Calculated properties

Q: What does r²SCAN give for ZrNbPd₁₂Sb₂ (I4/mmm, No. 139) (uniaxial [100] strain of +0.8%)?
A: The density of states within about 0.4 eV of the Fermi level is 0.460 states/eV per atom, the energy relative to the unstrained cell is 0.356 meV/atom and the uniaxial stress, positive in tension is 0.940 GPa.

Q: What does AM05 give for NpB₂ (P6/mmm, No. 191)?
A: The net moment is 0.00 μB per atom.
In experiments on it, the saturation moment per atom is 0.1 μB (AlB2 type, approximate, magnetization).

Task: estimate the LDA result for Sn₄CSi₃ (Amm2, No. 38) (+1% biaxial strain parallel to (001), zero out-of-plane strain).
Answer: density of states within about 0.2 eV of the Fermi level 0.108 states/eV per atom

Q: What does HSE06 give for MoC (P6₃/mmc, No. 194)?
A: The energy of formation is 0.05 eV per atom.
As measured, MoC (phase not stated) has a formation enthalpy of -28.5 kJ/mol (298.15 K).

Task: estimate the GGA-PBEsol result for VIn₂AlO₆ (R3, No. 146).
Answer: volume 10.6 Å³ per atom

Q: What does r²SCAN give for ZrIrCuAl (P42/mmc)?
A: The volume is 15.6 Å³ per atom.

Q: What does GGA-PBEsol give for La₃ScPt₄ (P4/mmm, No. 123) (remark: doubtful)?
A: The density of states within about 0.2 eV of the Fermi level is 0.739 states/eV per atom.

Task: estimate the LDA result for YCo₃ (R3̄m, No. 166).
Answer: density of states within about 0.4 eV of the Fermi level 1.460 states/eV per atom, spin polarisation near the Fermi level -48.00 % and largest spin moment on one atom 1.344 μB
In the lab, YCo3 (R-3m) shows an ordered moment of 0.65 μB (for Co, 50 K, neutron powder diffraction).